| Crystal | Symmetry | System | Theory | Remark | Volume [Å³ per atom] | measured |
|---|---|---|---|---|---|---|
| C23H12F3NO6S4 | P-1, no. 2 | at a pressure of 2 GPa | DFT-LDA | doubtful: the cell isn't fully relaxed | 9 | C23H12F3NO6S4 (P-1) at ambient pressure: volume 12.19 Å³/atom (300 K, diffraction) |
| SnRuLaSi | P2_1/m, no. 11 | - | MACE-MPA-0 (machine-learned potential) | - | 22 | - |